MnPd$_{5}$ in Amm2, uniaxially strained by +1.5% along [100]; r2SCAN (remark: doubtful: the result may have an error that comes from the set-up or the analysis); max. atomic spin moment m$_{s}$: 4.317 μ_B
V$_{2}$Re$_{2}$Se$_{5}$Te$_{3}$ in P3m1; rev-vdW-DF2 (remark: doubtful); max. atomic spin moment m$_{s}$: 0.746 μ_B
MnRhCl$_{6}$ in C2, uud state; r²SCAN+rVV10; max. atomic spin moment m$_{s}$: 3.849 μ_B; energy relative to the solution from a ferromagnetic initial guess: 0.723 meV per Mn atom
NdBiO2Te in P21/m; HSE06; max. atomic spin moment m$_{s}$: 2.831 μ_B; optical transition energy (median): 6.163 eV
Rb$_{2}$MgMnF$_{6}$ in P4/mmm, ε$_{biax}$ = +0.5% in the (001) plane; PBEsol+U (remark: not the ground state); max. atomic spin moment m$_{s}$: 4.683 μ_B
NaCuMnSe$_{2}$ in Cm; HSE06; max. atomic spin moment m$_{s}$: 4.387 μ_B
Sr$_{2}$UNiO$_{6}$ in Fm$\bar{3}$m; HSE06; max. atomic spin moment m$_{s}$: 1.667 μ_B
USSe in Pnma, under uniaxial strain of +1.5% in the [100] direction, other dimensions fixed; MVS (remark: doubtful: the cells may be in different spin or electronic states, so their differences needn't come from the stated change); max. atomic spin moment m$_{s}$: 2.051 μ_B
PbFCl-type GdOCl, uniaxially strained by -3% along [001]; PBEsol; max. atomic spin moment m$_{s}$: 6.781 μ_B; E$_{strain}$: 3.639 meV per atom; uniaxial stress (tension positive): -2.275 GPa
BaVBr$_{6}$ in R$\bar{3}$; HSE06; max. atomic spin moment m$_{s}$: 1.113 μ_B
MnReIr8 in P4/m, spins parallel; HSE06; max. atomic spin moment m$_{s}$: 3.915 μ_B
GdAG (Gd$_{3}$Al$_{5}$O$_{12}$), at the lattice parameters of Gd$_{3}$Ga$_{5}$O$_{12}$; mTASK; max. atomic spin moment m$_{s}$: 6.776 μ_B
BaMoSe$_{3}$ in P6$_{3}$/mmc; HSE06; max. atomic spin moment m$_{s}$: 1.527 μ_B
Mg2RuFeO6 in R3, R3 order with 100% unlike pairs; HSEsol (remark: doubtful: the run may have ended in a false, metastable or unconverged electronic or spin state); max. atomic spin moment m$_{s}$: 2.117 μ_B
ScMnCl5 in C2/c, spins 90° spiral; PBEsol; max. atomic spin moment m$_{s}$: 4.080 μ_B; energy relative to the solution from a ferromagnetic initial guess: -2.325 meV per Mn atom
La₆GdSe₈ in Fm3̄m, cubic; PBEsol+U+SOC; max. atomic spin moment m$_{s}$: 6.895 μ_B; magnitude of the largest atomic orbital magnetic moment: 0.003 μ_B
RbCaVI$_{2}$Cl$_{4}$ in C2, (001)-layered antiferromagnetic order; PBEsol; max. atomic spin moment m$_{s}$: 1.853 μ_B; energy relative to the ferromagnetically initialized configuration: 0.07 meV per V atom
rutile VO$_{2}$, parallel (FM) spin order; WC (remark: doubtful: differences from other cells or methods may come from unequal k-meshes, smearings or other settings); max. atomic spin moment m$_{s}$: 0.801 μ_B
U3O8 in Cmmm, +2.25% biaxial strain in the (010) plane, other dimensions held; r2SCAN; max. atomic spin moment m$_{s}$: 1.065 μ_B; E$_{strain}$: 18.68 meV per atom; average in-plane normal stress (+ tensile, − compressive): 8.725 GPa
Ag2FeSiS4 in Pc, spins up-up-down-down; GAM; max. atomic spin moment m$_{s}$: 3.280 μ_B; ΔE vs. the FM-start solution: 0.266 meV per Fe atom
Cu$_{2}$FeAlO$_{4}$ in P$\bar{3}$1m; GAM; max. atomic spin moment m$_{s}$: 3.997 μ_B
FePO$_{4}$ in I4$_{1}$/a, under 6 GPa; r2SCAN; max. atomic spin moment m$_{s}$: 4.110 μ_B [measured: FePO4 (Pnma): ordered moment = 4.15 μB (for Fe, at 2 K, by neutron diffraction, on a powder)]
ZnCoO2 in Pmmm; PBEsol+U; max. atomic spin moment m$_{s}$: 2.668 μ_B
EuOs$_{2}$Fe$_{10}$ in Immm; PBE+U; max. atomic spin moment m$_{s}$: 6.690 μ_B